YRu2P2(100) surface [I4/mmm], 4.0 Å film
functional: r2SCAN+SOC
remark: doubtful: it includes the strain energy of another functional's geometry
specific surface energy: 2.0 J/m²

PtCrSb2 [P-3m1]
functional: MACE-MPA-0 (machine-learned potential)
E_form: -0.2 eV atom⁻¹

VN(110) surface [F-43m], 13.8 Å film
functional: DFT-PBEsol
work function φ: 4.5 eV
experimental value: VN (Fm-3m): work function = 2.75 eV (thermionic emission)

FeCoPd2(110) surface [Pmmm], 4.4 Å film
functional: DFT-PBE
density of states N(E) averaged over approximately EF ± 0.2 eV: 1.121 states/eV per atom
near-EF spin polarization: -68.70 %
highest spin magnetic moment among all atomic sites: 3.114 Bohr magnetons

In3AlP4(010) surface [Cm], 6.2 Å film
functional: HSE06@PBE
computed smallest direct gap: 1.472 eV
experimental value: In3AlP4 (alloy, P63mc): band gap = 2.05 eV (nanostructure, 300 K, cathodoluminescence)

PdTa2Se5, neutral Pd vacancy in a sheet, 32-atom cell
functional: DFT-HSE06
remark: doubtful: the step to a band edge, which was taken from another method's bands, may not hold here
computed HOMO-LUMO gap: 0.000 eV

Na3CuO2 [R-3c], Pt atom occupying a Cu lattice site, 1 in 4
functional: PBEsol+U
net spin magnetic moment per cell: 1 Bohr magnetons
highest spin magnetic moment among all atomic sites: 0.527 Bohr magnetons

Si3Ge2C3(110) surface [Fmm2], 4.7 Å film
functional: vdW-DF-cx
electron affinity (EA): 4.3 eV